Calculated properties

With MACE-MPA-0 (machine-learned potential), we obtain for AgAlGeO₄ (I4̄, no. 82) a shear modulus (VRH average) of 25.58 GPa, a Hill-averaged Young's modulus of 67.21 GPa, an elastic modulus C11 of 95.86 GPa, an elastic modulus C12 of 37.83 GPa, an elastic modulus C13 of 48.68 GPa and an elastic modulus C33 of 79.18 GPa. Calculations on Sc4P3S (Cmmm) with PBEsol yield an incompressibility of 106 GPa. Calculations on Al₅Bi₃Se₃ (Pmm2, no. 25) with PET-MAD-S 1.6 (machine-learned potential) yield a volume per atom of 30.2 Å^3/atom. With HSE06, we obtain for BaRhAl₂ (R3̄m, no. 166) an electronic DOS in a window of about ±0.2 eV centered on the Fermi energy of 0.610 states/eV per atom and a Fermi-surface average of vF of 5.270 10⁵ m/s. Calculations on Rb₂AgTlI₄ (P2/m, no. 10) with SevenNet-0+D3(BJ) (machine-learned potential) yield a shear modulus (VRH average) of 3.98 GPa, a Hill-averaged Young's modulus of 10.76 GPa, a ν (Hill average) of 0.350, a longitudinal acoustic velocity (polycrystalline average) of 1.869 km s⁻¹, a S-wave velocity of the polycrystalline material of 0.898 km s⁻¹ and a Debye temperature from elastic constants of 86.73 K. Calculations on CsPbSb (R3m, no. 160) with LDA (remark: doubtful) yield an electron effective mass m* of 0.25 m_0. With r2SCAN, we obtain for TaPt2 (Cmcm) a volume per atom of 16.1 Å^3/atom. When it is measured, the volume is 15.90 Å³/atom (diffraction). Calculations on Mg₂SnSiN₄ (I4̄2m, no. 121) with r2SCAN yield a static dielectric constant κ of 8.9. With r2SCAN, we obtain for CsAlS₂ (C2/c, no. 15) an electron effective mass m* of 0.34 m_0. Calculations on Sc₃Au₂Cu (P4/mmm, no. 123) with SevenNet-0 (machine-learned potential) yield a volume per atom of 19.0 Å^3/atom. Calculations on GaNbO₄ (F4̄3m, no. 216) with DD-RSH-CAM yield a calculated band gap of 9.34 eV. With r2SCAN, we obtain for Al₇N₃Sb₄ (R3, no. 146) a directionally averaged hole effective mass (harmonic mean) of 0.905 m_0. Calculations on Sc₃RhZn₂ (P4/mmm, no. 123) (cell parameters taken from Y₃RhZn₂) with r2SCAN yield a minimum optical phonon frequency ω_min at the Γ point (imaginary modes negative) of 61.61 cm-1. Calculations on CdZn₄Te₅ (R3m, no. 160) with PBEsol (remark: doubtful) yield a static dielectric constant κ of 11.7. Calculations on CrB₄ (Immm, no. 71) with PET-OMAD-S (machine-learned potential) (remark: without LO-TO splitting) yield a highest phonon wavenumber at q = 0 (without LO–TO splitting) of 932 cm-1. With PBEsol, we obtain for RuTiAl (I4mm, no. 107) (strained +2.25% in shear between [110] and [001]) a net magnetic moment μ of 0.19 Bohr magnetons per atom. With vdW-DF-cx, we obtain for NaLaGeO4 (P4/nmm) (on the lattice of NaLaHfO4) a calculated band gap of 1.12 eV. Calculations on ZrInSb₂ (Amm2, no. 38) with r2SCAN yield a formation energy per atom of -0.43 eV atom⁻¹. With PBEsol, we obtain for In2Al3As4Bi (R3m) an elastic modulus C44 of 24.68 GPa, a ν (Hill average) of 0.293, a longitudinal acoustic velocity (polycrystalline average) of 4.298 km s⁻¹, a S-wave velocity of the polycrystalline material of 2.325 km s⁻¹ and a Debye temperature from elastic constants of 258.7 K. With LDA, we obtain for Cd4MgS5 (I-4m2) a volume per atom of 24.0 Å^3/atom. With PBEsol, we obtain for Ti₂MoAl₂ (Amm2, no. 38) (remark: without LO-TO splitting) a highest phonon wavenumber at q = 0 (without LO–TO splitting) of 315 cm-1. Calculations on FrRb₂Ag₃P₂ (R3̄m, no. 166) with r2SCAN yield an electron effective mass m* of 0.33 m_0. Calculations on Rb2TeS2 (Cmc21) (+2% biaxial strain in the (001) plane) with PBEsol yield a volume per atom of 31.7 Å^3/atom. Calculations on AuCrSe₂ (R3m, no. 160) with PBEsol+DMFT yield a maximum long-time d-shell magnetic moment in the paramagnetic phase of 3.247 μ_B and a largest unscreened (instantaneous) d-shell local moment of 3.455 μ_B. With M06-SX, we obtain for B2 IrAl (Pm-3m) a calculated band gap of 0.00 eV. With PET-OMAD-S (machine-learned potential), we obtain for Au₂As (Fm3̄m, no. 225) a volume per atom of 19.7 Å^3/atom. Calculations on ZrSnPtS6 (Cm) with HSE06+D3(BJ) yield a calculated Eg (direct) of 1.931 eV. With MS-B86bl, we obtain for hexagonal NbB₂ (strained +3.6% in shear between [112̄0] and [0001]) a calculated band gap of 0.00 eV. Measurements on unstrained NbB2 (P6/mmm) find a band gap of 0 eV (a metal, no gap). With r2SCAN+SOC, we obtain for TaRu (Pnma, no. 62) a volume per atom of 15.9 Å^3/atom. As measured, TaRu (P4/mmm) has a volume of 15.96 Å³/atom (diffraction). With PET-OMat-S+D3(BJ) (machine-learned potential), we obtain for In₃Ga₄P₇ (R3m, no. 160) a minimum optical phonon frequency ω_min at the Γ point (imaginary modes negative) of 33.84 cm-1, an average lattice thermal conductivity at 300 K of 28.38 W m⁻¹ K⁻¹, a κph(300 K) perpendicular to the c axis of 31.52 W m⁻¹ K⁻¹, a κL along the c axis at 300 K of 22.09 W m⁻¹ K⁻¹ and an average lattice thermal conductivity of the isotopically pure crystal at 300 K of 29.15 W m⁻¹ K⁻¹. Calculations on delafossite LaCuO₂ (R3̄m, no. 166) (biaxial ε∥ = +2.4%, (0001) plane) with rev-vdW-DF2 yield an E(ε) − E(0) of 10.46 meV/atom and a mean in-plane normal stress in the tension-positive convention of 3.698 GPa. With LDA, we obtain for NbTaV (Imma) a calculated band gap of 0.00 eV.